We ran HSE06 on Mo3Cr5 intermetallic (space group P4/mmm) (remark: doubtful: it includes the strain energy of another functional's geometry) and found that its formation energy is 0.73 eV/atom.
We ran rev-vdW-DF2 on antimony telluride (space group P-3m1) (+3% [1-100] uniaxial strain, lateral dimensions fixed) and found that its energy relative to the unstrained cell is 5.454 meV/atom and its uniaxial stress, positive in tension is 1.734 GPa.
When WMn2B4 (space group Immm) (+4.5% biaxial strain in the (010) plane, other dimensions held) is calculated with MS-PBEl, the density of states within about 0.2 eV of the Fermi level is 0.343 states/eV per atom, the spin polarisation near the Fermi level is -25.05 % and the largest spin moment on one atom is 2.243 μB.
We ran rigid-ion Morse (force field) on the lithium manganese oxide Li14Mn2O9 (space group P-3) ((0001)-plane biaxial strain: +1%) and found that its energy relative to the unstrained cell is 0.867 meV/atom and its mean in-plane stress, positive in tension is 1.438 GPa.
When the hafnium niobium nitride Hf3NbN (space group Pm-3m) is calculated with PBEsol+DMFT, the largest lasting moment of a d shell in the paramagnet is 0.106 μB, the largest instantaneous moment of a d shell is 1.761 μB and the mass enhancement of the quasiparticles is 1.052.
We ran r2SCAN+D3(BJ) on Hf2ZrSe4Te2 (space group Cm) and found that its volume is 27.3 Å³/atom.
When La2CoAg intermetallic (space group P21/m) is calculated with PET-OMat-S (machine-learned potential) (remark: doubtful: it relaxed to a cell whose proportions differ from the given one's by over 8%), the lowest optical phonon at the zone centre (negative if imaginary) is 37.81 cm⁻¹.
We ran PBEsol on MgCo2Pb (space group P4/mmm) and found that its elastic Debye temperature is 342.4 K.
When FeB-type MnB (space group Pnma) is calculated with PBEsol, the volume is 8.1 Å³/atom. As measured, it has a volume of 8.59 Å³/atom (300 K, diffraction).
We ran PBEsol on tantalum phosphide (space group Cmcm) ((001)-plane biaxial strain: +2%) and found that its density of states within about 0.2 eV of the Fermi level is 0.495 states/eV per atom, its mean Fermi velocity is 4.848 10⁵ m/s, its energy relative to the unstrained cell is 15.05 meV/atom and its mean in-plane stress, positive in tension is 7.705 GPa.
We ran r2SCAN+D3(BJ) on the indium gallium aluminum phosphide InGa4AlP6 (space group Pmm2) and found that its computed smallest direct gap is 1.835 eV.
We ran MVS on cadmium telluride (space group P42/mnm) and found that its hole mass (harmonic mean over directions) is 0.419 m_e. In the lab, CdTe (F-43m) shows a hole mass of 0.63 m_e.
When Ca2Zn4AlSi3 (space group C222) is calculated with HSEsol, the computed band gap is 0.00 eV.
When the magnesium tin arsenide MgSn2As2 (space group Cmc21) (+2% [100] uniaxial strain, lateral dimensions fixed) is calculated with PBEsol, the uniaxial stress, positive in tension is 1.678 GPa.
When the zinc lead selenide Zn2PbSe4 (space group I-42m) (lattice fixed to that of Zn2SnSe4) is calculated with MS1, the computed smallest direct gap is 0.485 eV.
When Te2Se (space group P63mc) is calculated with revM11, the computed smallest direct gap is 4.381 eV.
When Zr6MnSn2 intermetallic (space group P-62m) is calculated with HSE06, the density of states within about 0.2 eV of the Fermi level is 0.814 states/eV per atom.
We ran r2SCAN+rVV10 on molybdenum ditelluride (space group P63mc) (lattice fixed to that of TiTe2) (remark: doubtful: the gap is so narrow that the bands may be crossed or inverted) and found that its computed band gap is 0.06 eV. When unstrained MoTe2 (2H) is measured, the band gap is 1.0 eV (bulk, approximate value).
We ran rev-vdW-DF2 on the tin hafnium fluoride Sn2HfF8 (space group C2/m) ((001)-plane biaxial strain: +1.5%) (remark: doubtful) and found that its lattice constant c is 4.962 Å.
We ran r2SCAN on RbUO3Cl (space group P21/m) (+3% uniaxial strain along [100], other dimensions held) (remark: without LO-TO splitting) and found that its highest zone-center phonon frequency is 834 cm-1.
We ran MEAM (force field) on Cr6CoNi intermetallic (space group P-6m2) and found that its elastic constant C44 is 26.12 GPa, its Poisson's ratio (Hill average) is 0.405, its longitudinal speed of sound in a polycrystal is 5.623 km/s, its transverse speed of sound in a polycrystal is 2.244 km/s and its elastic Debye temperature is 332.5 K.
When Sc3Au4 intermetallic (space group I4/mmm) (lattice fixed to that of Sc3Cu4) is calculated with MACE-MPA-0 (machine-learned potential), the shear modulus (Hill average) is 69.72 GPa, the Young's modulus (Hill average) is 190.6 GPa, the elastic constant C11 is 283.3 GPa, the elastic constant C12 is 226.4 GPa, the elastic constant C13 is 208.3 GPa and the elastic constant C33 is 288.5 GPa.
We ran PBEsol+U on DyPtPb intermetallic (space group F-43m) (lattice fixed to that of DyAuPb) and found that its density of states within about 0.2 eV of the Fermi level is 3.275 states/eV per atom, its mean Fermi velocity is 0.971 10⁵ m/s, its spin polarisation near the Fermi level is -70.20 % and its largest spin moment on one atom is 4.883 μB.
When the hafnium copper silicide HfCuSi (space group P63/mmc) is calculated with OFR2, the formation energy is -0.56 eV/atom.
We ran HSE06 on Cu3AgCd2Si2Se8 (space group C2) and found that its mean distance from the Se site to its 4 nearest neighbours is 2.489 Å.
We ran PBEsol on the yttrium platinum aluminum germanide YPtAlGe (space group Cmcm) and found that its volume is 19.0 Å³/atom.
When Hf3S5Se (space group R3) is calculated with rMS-RPBEl, the mean electron effective mass is 0.58 m_e.
When the magnesium mercury zinc telluride Mg2HgZn2Te5 (space group I-4m2) is calculated with PET-MAD-S 1.6+D3(BJ) (machine-learned potential), the volume is 31.3 Å³/atom.
When the lead zinc telluride PbZnTe2 (space group R3m) ((0001)-plane biaxial strain: -1%) is calculated with rVV10 (remark: without LO-TO splitting), the highest zone-center phonon frequency is 193 cm-1.
We ran r2SCAN+SOC on the strontium iridium oxide Sr6IrO (space group P-31m) (uniaxial strain ε = +1.6% along [0001]) and found that its volume is 40.7 Å³/atom.
When the calcium titanium oxide CaTi2O4 (space group Cmcm) ((001) biaxial strain, ε_∥ = +1%, ε_⊥ = 0) is calculated with r2SCAN, the mean distance to the nearest neighbour is 2.056 Å, the shortest distance from Ti to its first shell of neighbours is 1.973 Å and the longest distance from Ti to its first shell of neighbours is 2.139 Å.
When Pt3AgAu intermetallic (space group Cm) (R3m-ordered) is calculated with PBEsol, the density of states within about 0.4 eV of the Fermi level is 0.892 states/eV per atom and the energy relative to the Cm order is 11.80 meV/atom.